Calculated properties

D019 Ti3In, under uniaxial strain of +1% in the [1-100] direction, other dimensions fixed / GGA-PBEsol / calculated band gap: 0.0 eV
Pb2O3 [R-3, no. 148] / rev-vdW-DF2 / volume: 17 Å³ per atom [expt.: Pb2O3 (P21/c): volume 15.28 Å³/atom (diffraction)]
La4Zn4Al3In [Pm, no. 6] / r2SCAN meta-GGA / volume: 24 Å³ per atom
Sn4SSeTe2 [Cmmm, no. 65], 1 GPa / r2SCAN meta-GGA / lattice constant a: 8.679 Å / lattice constant b: 12.25 Å / lattice constant c: 4.327 Å / density: 6.070 g/cm³ / mean distance to the nearest neighbour: 3.023 Å / shortest distance from Sn to its first shell of neighbours: 2.962 Å
Mg2YSbO6 [R3, no. 146] / HSE06 hybrid DFT / volume: 12 Å³ per atom
PbB2Se4 [I422, no. 97] / GGA-PBEsol / formation energy: -0.2 eV per atom
TaCo [Pm-3m, no. 221], -1% (001) biaxial strain / GGA-PBEsol (remark: not the ground state) / calculated band gap: 0.0 eV
MgCrIn4Se8 [R3m, no. 160] / PET-OMat-S (machine-learned potential) / volume: 26 Å³ per atom
La2ZnSb4 [P-4m2, no. 115] / WC / density of states within about 0.2 eV of the Fermi level: 0.387 states/eV per atom
GeSeTe, sheet, -1% biaxial strain in its plane / HSE12s / density of states within about 0.2 eV of the Fermi level: 0.332 states/eV per atom / energy relative to the unstrained cell: 2.902 meV/atom / mean in-plane stress, positive in tension: -1.050 N/m
marcasite FeS2 [Pnnm] / HSE06 hybrid DFT / calculated band gap: 2.2 eV
La2Ti2O7 [P21] / HSE06 hybrid DFT / mean electron effective mass: 1.52 electron masses